At the r²SCAN+rVV10 level, Pb3Zr2TiO12 (space group Pc) shows an energy of formation of -2.31 eV per atom.
At the r2SCAN level, a (130)-oriented surface of HfTi2N3 (space group Immm) shows a surface energy of 1.54 J/m².
At the r2SCAN level, HfTa2C3 (space group Pmmn) shows a bulk modulus of 307 GPa.
According to r²SCAN+rVV10, a (210)-oriented surface of Cu3BS3 (space group Pnma) has a surface energy of 0.48 J/m².
At the PBEsol ΔSCF, scaled to measurement level, SrCaBN2Cl (space group Pnma) shows an estimated energy of Ce³⁺'s lowest 4f-5d absorption of 2.88 eV.
In the lab, As2Te3 (C2/m) shows a bulk modulus of 24 GPa (powder, high-pressure X-ray diffraction). According to r²SCAN+rVV10, α-As2Te3 (space group C2/m) has a bulk modulus of 26 GPa.
At the r2SCAN level, a (21-31)-oriented surface of Cd4Ta3SbO14 (space group R-3m) (remark: may be polar) shows a surface energy of 1.48 J/m².
According to RPBE, a (010)-oriented surface of Y6RhTe5 (space group C2/m) (slab: large) has an adsorption energy of H by RPBE of -0.62 eV, an adsorption energy of CH3 by RPBE of 0.08 eV and an adsorption energy of H less that of CH3 by RPBE of -0.70 eV.
According to HSE06, MnThU3N8 (space group I4mm) has a calculated band gap of 0.69 eV.
At the HSE06 level, NaBaZrSbO6 (space group R3) shows a calculated least direct gap of 5.17 eV.
At the r2SCAN level, Ni3Rh2 (space group Immm) shows a volume of 12.1 Å³ per atom.
According to r2SCAN, Ti2Fe3Co8Si3 (space group P4/mmm) has a volume of 11.5 Å³ per atom.
At the r²SCAN+rVV10 level, CsHf8Nb8Si16Sb9Te7 (space group Cm) shows a net moment of 0.00 μB per atom.
According to r2SCAN, a (110)-oriented surface of half-Heusler ScAuPb has a surface energy of 1.16 J/m².
According to r²SCAN+rVV10, RbCaH3 (space group Pm-3m) has a density of 2.36 g/cm³ and a cohesive energy of 2.53 eV/atom.
According to r2SCAN, ordered ScSiTe1.5Se1.5 (space group P1) has a bulk modulus of 19 GPa.
As measured, LiGaO2 (Pna21) has a linear thermal expansion coefficient of 13.6 10⁻⁶/K (along c, 293 to 1423 K, high-temperature X-ray powder diffraction). At the r2SCAN level, LiGaO2 (lithium gallate) (space group I-42d) shows a mean linear thermal expansion at 300 K in the full quasi-harmonic approximation by r2SCAN of 9.4 10⁻⁶/K and a share of the positive part of the expansion at 300 K that modes with a negative Grüneisen parameter cancel, by r2SCAN of 5 %.
According to r2SCAN, Ba2IrSi3 (space group P6/mmm) has a bulk modulus of 61 GPa.
At the r2SCAN level, a (001)-oriented surface of LiC5 (space group Cmmm) (remark: on (001), next to C and Li) shows a barrier to splitting gaseous H2 in r2SCAN of 0.46 eV, a transition-state energy for splitting H2 in r2SCAN of 0.46 eV and an energy of H2's fragments side by side in r2SCAN of -0.85 eV.
At the r2SCAN level, Sc15Zr21B4C36 (space group P4mm) shows a density of 5.19 g/cm³, an energy above competing phases of 57 meV/atom, a cohesive energy of 7.09 eV/atom and a states at Fermi level of 0.23 per eV per atom.
According to r2SCAN, a (001)-oriented surface of ThCr2Si2-type ScCo2Si2 has an adsorption energy of whole CH4 in r2SCAN of -0.12 eV.
According to r²SCAN+rVV10, B3AsP2 (space group Cc) has a shear modulus of 161 GPa and a Young's modulus of 363 GPa.
At the r2SCAN level, a (010)-oriented surface of ZnBeSnSiN4 (space group Pc) shows an ionization potential of 5.13 eV.
At the r2SCAN level, Cu3Cr2IrO6 (space group C2/m) shows an energy of formation of -1.36 eV per atom.